{"formula": "anticotunnite lithium oxide", "case": "uniaxially strained by +1.6% along [100], zero transverse strain", "xc": "r2SCAN", "elastic strain energy [meV/atom]": 0.655, "uniaxial tensile stress (negative in compression) [GPa]": 3.083}
{"formula": "TaNb3AsBi3", "sg": "Pmm2, #25", "xc": "WC", "near-Fermi-level density of states (DOS, window half-width ≈ 0.2 eV) [states/eV per atom]": 0.288}
{"formula": "K2CaH3F", "sg": "Immm", "case": "+0.5% biaxial strain in the (001) plane", "xc": "LDA", "elastic strain energy [meV/atom]": 0.222, "direction-averaged in-plane stress σip (positive for tension) [GPa]": 0.396}
{"formula": "intermetallic Ag5Cu3", "sg": "P4/mmm, #123", "case": "uniaxially strained by -1.5% along [110]", "xc": "r2SCAN+D4", "near-Fermi-level density of states (DOS, window half-width ≈ 0.2 eV) [states/eV per atom]": 0.258, "elastic strain energy [meV/atom]": 0.442, "uniaxial tensile stress (negative in compression) [GPa]": -0.946}
{"formula": "B3N2P", "sg": "Imm2, #44", "xc": "MACE-MPA-0 (machine-learned potential)", "Voigt–Reuss–Hill shear modulus [GPa]": 108.3, "E_VRH [GPa]": 275.1, "Poisson's ratio (Voigt–Reuss–Hill average)": 0.271, "HV (empirical estimate) [GPa]": 16.35, "speed of sound (longitudinal, polycrystalline) [km s⁻¹]": 10.48, "polycrystalline shear wave velocity [km s⁻¹]": 5.879}
{"formula": "TaMo2SiC4", "sg": "P3m1", "xc": "MN15-L", "near-Fermi-level density of states (DOS, window half-width ≈ 0.2 eV) [states/eV per atom]": 0.239}
{"formula": "ordered CdCuSi0.5Ge0.5", "sg": "P-6m2, #187", "xc": "r2SCAN", "remark": "doubtful: it relaxed to a cell whose proportions differ from the given one's by over 8%", "average volume per atom [Å³/atom]": 17.6}
{"formula": "gamma-H2CdO2", "measured": "volume = 9.85 Å³/atom (diffraction)", "xc": "r2SCAN", "average volume per atom [Å³/atom]": 10.0}
{"formula": "ordered Ga0.625Al0.375P", "sg": "R3m, #160", "xc": "HSE06", "calculated bandgap energy [eV]": 2.08}
{"formula": "La3P2S", "sg": "P-3m1", "xc": "MACE-MPA-0 (machine-learned potential)", "bulk modulus B [GPa]": 74}
{"formula": "cesium rubidium selenide (CsRbSe)", "sg": "P4_2/mmc, #131", "xc": "revM11", "calculated lowest direct bandgap [eV]": 5.931}
{"formula": "ZrCuAl2", "sg": "Cmcm", "xc": "r2SCAN", "room-temperature resistivity [micro-ohm cm]": 72.1}
{"formula": "AlGa2N2As", "sg": "P3m1, #156", "xc": "r2SCAN", "near-Fermi-level density of states (DOS, window half-width ≈ 0.4 eV) [states/eV per atom]": 0.097}
{"formula": "intermetallic Ta2CoRu5", "sg": "I4/mmm, #139", "xc": "PBEsol", "remark": "without LO-TO splitting", "maximum zone-center phonon frequency (no LO-TO splitting) [cm-1]": 256}
{"formula": "intermetallic Zr4Au3In", "sg": "P4/mmm, #123", "xc": "optB88-vdW", "E_form [eV/atom]": -0.49}
{"formula": "ordered NaZnP0.5As0.5", "sg": "P-6m2, #187", "xc": "PET-OMat-S (machine-learned potential)", "E_form [eV/atom]": -0.41}